r2SCAN gives CaCdHf2O6 (R3, #146) (temperature: 300) a lattice thermal conductivity κ_L in the c direction at 300 K from the phonon BTE with the r2SCAN functional of 5.61 W m⁻¹ K⁻¹. r2SCAN gives YAlSi2O4N2 (C2/c, #15) (temperature: 300) a lattice thermal conductivity κ_L in the c direction at 300 K from the phonon BTE with the r2SCAN functional of 11.84 W m⁻¹ K⁻¹. r2SCAN predicts that ZnAl2SnSb4 (I-42m, #121) (temperature: 300) has a lattice thermal conductivity κ_L in the c direction at 300 K from the phonon BTE with the r2SCAN functional of 19.21 W m⁻¹ K⁻¹. r2SCAN predicts that BaZn2As2 (P-3m1, #164) (temperature: 300) has a lattice thermal conductivity κ_L in the c direction at 300 K from the phonon BTE with the r2SCAN functional of 2.95 W m⁻¹ K⁻¹. r²SCAN+rVV10 gives Cd2AsI (I-42d) (temperature: 300) a lattice thermal conductivity κ_L in the c direction at 300 K from the phonon BTE with the r2SCAN functional of 0.72 W m⁻¹ K⁻¹. r2SCAN predicts that Ba3V2S8 (I-43d) (temperature: 300) has a lattice thermal conductivity κ_L in the c direction at 300 K from the phonon BTE with the r2SCAN functional of 0.37 W m⁻¹ K⁻¹. r2SCAN gives PtGeS (Pca2_1, #29) (temperature: 300) a lattice thermal conductivity κ_L in the c direction at 300 K from the phonon BTE with the r2SCAN functional of 25.94 W m⁻¹ K⁻¹ and a r2SCAN isotope effect P = (κ_pure − κ_nat)/κ_nat on the lattice thermal conductivity at 300 K of 3.9 %. r2SCAN gives ordered Cd0.5Zn0.5Sb2 (P4_1, #76) (temperature: 300) a lattice thermal conductivity κ_L in the c direction at 300 K from the phonon BTE with the r2SCAN functional of 3.51 W m⁻¹ K⁻¹. r²SCAN+rVV10 predicts that TlNbSe3 (P2_1/c, #14) (temperature: 300) has a lattice thermal conductivity κ_L in the c direction at 300 K from the phonon BTE with the r2SCAN functional of 0.41 W m⁻¹ K⁻¹. r²SCAN+rVV10 predicts that HgBeTe2 (I-42d) (temperature: 300) has a lattice thermal conductivity κ_L in the c direction at 300 K from the phonon BTE with the r2SCAN functional of 1.60 W m⁻¹ K⁻¹. r²SCAN+D4 gives ordered Ge0.5Si0.5As (R3m, #160) (temperature: 300) a lattice thermal conductivity κ_L in the c direction at 300 K from the phonon BTE with the r2SCAN functional of 3.23 W m⁻¹ K⁻¹. r2SCAN gives BeZrO3 (R-3c, #167) (temperature: 300) a lattice thermal conductivity κ_L in the c direction at 300 K from the phonon BTE with the r2SCAN functional of 13.46 W m⁻¹ K⁻¹. r2SCAN predicts that ScInN2 (P-6m2) (temperature: 300) has a lattice thermal conductivity κ_L in the c direction at 300 K from the phonon BTE with the r2SCAN functional of 37.89 W m⁻¹ K⁻¹. r²SCAN+rVV10 gives zinc-blende Ge0.5Si0.5 (temperature: 300) a lattice thermal conductivity κ_L in the c direction at 300 K from the phonon BTE with the r2SCAN functional of 136.47 W m⁻¹ K⁻¹. r2SCAN gives GaSCl (P2_13, #198) (temperature: 300) a lattice thermal conductivity κ_L in the c direction at 300 K from the phonon BTE with the r2SCAN functional of 0.43 W m⁻¹ K⁻¹. r²SCAN+rVV10 gives α-germanium telluride (R3m, #160) (temperature: 300) a lattice thermal conductivity κ_L in the c direction at 300 K from the phonon BTE with the r2SCAN functional of 2.74 W m⁻¹ K⁻¹. When it is measured, the thermal conductivity is 1.75 W/(m K) (polycrystal, 295 K, less the electrons' part, laser flash). r²SCAN+D4 predicts that molybdenite (molybdenum disulphide) (P6_3/mmc, #194) (temperature: 300) has a lattice thermal conductivity κ_L in the c direction at 300 K from the phonon BTE with the r2SCAN functional of 3.84 W m⁻¹ K⁻¹. Experimentally, it has a thermal conductivity of 4.75 W/(m K) (along c, 295 K, time-domain thermoreflectance). r2SCAN gives spinel zirconium(IV) nitride (temperature: 300) a lattice thermal conductivity κ_L in the c direction at 300 K from the phonon BTE with the r2SCAN functional of 9.09 W m⁻¹ K⁻¹. r2SCAN gives PbMgSi2O6 (C2/c, #15) (temperature: 300) a lattice thermal conductivity κ_L in the c direction at 300 K from the phonon BTE with the r2SCAN functional of 5.67 W m⁻¹ K⁻¹. r²SCAN+rVV10 gives CuAuWTe4 (I222, #23) (temperature: 300) a lattice thermal conductivity κ_L in the c direction at 300 K from the phonon BTE with the r2SCAN functional of 0.98 W m⁻¹ K⁻¹. r2SCAN gives Al2Si2O7 (P-1, #2) (temperature: 300) a lattice thermal conductivity κ_L in the c direction at 300 K from the phonon BTE with the r2SCAN functional of 25.81 W m⁻¹ K⁻¹. r2SCAN predicts that NaBa2CaHf3TaO12 (P1, #1) (temperature: 300) has a lattice thermal conductivity κ_L in the c direction at 300 K from the phonon BTE with the r2SCAN functional of 1.84 W m⁻¹ K⁻¹. r2SCAN gives Sr3Hg3Sb4 (I-43d, #220) (temperature: 300) a lattice thermal conductivity κ_L in the c direction at 300 K from the phonon BTE with the r2SCAN functional of 0.46 W m⁻¹ K⁻¹. r2SCAN gives LiTiCoSi (F-43m) (temperature: 300) a lattice thermal conductivity κ_L in the c direction at 300 K from the phonon BTE with the r2SCAN functional of 32.65 W m⁻¹ K⁻¹.